C18H28Br2 (P-1): theory against experiment

Volume
- calculated, r2SCAN+rVV10: 8.73 Å³/atom
- lab: 9.23 Å³/atom (173 K, diffraction)